arsenic triselenide (As2Se3) (C2/m)
functional: rev-vdW-DF2
volume: 24.1 Å³ per atom
lab value: volume 23.13 Å³/atom (diffraction)

ZrTaCo2Ni2 (Imm2)
functional: EAM (force field)
volume: 13.2 Å³ per atom

MnIrSi2 (C2/m)
functional: BEEF-vdW
volume: 12.2 Å³ per atom

LaAsTe (Pnma)
functional: DFT-HSE06
volume: 28.3 Å³ per atom
lab value: volume 28.05 Å³/atom (153 K, diffraction)

LaCuZnGa2 (I-4m2)
functional: DFT-PBEsol
volume: 18.4 Å³ per atom

Ba3TaN3 (Cmcm)
functional: DFT-r2SCAN
volume: 23.3 Å³ per atom

Sn3TeSe3 (P21/m)
functional: DFT-r2SCAN
volume: 30.3 Å³ per atom

IrAu5 (P-1)
functional: DFT-r2SCAN
remark: doubtful
volume: 16.9 Å³ per atom

Cu2NiAg3Al2 (Pm)
functional: EAM (force field)
volume: 15.3 Å³ per atom

Pt8Sb (I4/mmm)
functional: DFT-PBEsol
volume: 15.5 Å³ per atom

CsCu2Cl2I (P21/m)
functional: PET-OMAD-S+D3(BJ) (machine-learned potential)
volume: 25.1 Å³ per atom

LuS2 (C2/m)
functional: r²SCAN+D4
volume: 21.4 Å³ per atom

BaSrNiPtPb6 (Amm2)
functional: DFT (LDA)
volume: 27.3 Å³ per atom

LuSc3In2F14 (Imm2)
functional: DFT-PBEsol
volume: 14.7 Å³ per atom

Cu2CdGeS3Te (Cm)
functional: DFT-PBEsol
volume: 21.3 Å³ per atom

BiNO4 (Aem2)
functional: HSE06+D3
volume: 13.6 Å³ per atom

Mg3Y3Hg3TlIn2 (Imm2)
functional: PET-MAD-S 1.6 (machine-learned potential)
volume: 23.6 Å³ per atom

ordered Nb2Se1.5S1.5 (Pm)
functional: BEEF-vdW
volume: 19.6 Å³ per atom

Y2MnSeS3 (R-3m)
functional: DFT-PBEsol
volume: 24.0 Å³ per atom

Cs2GeF2Br4 (I4/mmm)
functional: PET-MAD-S 1.6 (machine-learned potential)
volume: 32.5 Å³ per atom

Ti2VPd8 (C2/m)
functional: DFT-PBEsol
volume: 14.5 Å³ per atom

Ta3V3CrGa (R3)
functional: DFT-HSE06
volume: 14.9 Å³ per atom

NaTlS2 (C2/m)
functional: DFT-r2SCAN
volume: 22.2 Å³ per atom

ordered Hf5.5Zr0.5FeNi (Amm2)
functional: PET-OMat-S (machine-learned potential)
volume: 18.9 Å³ per atom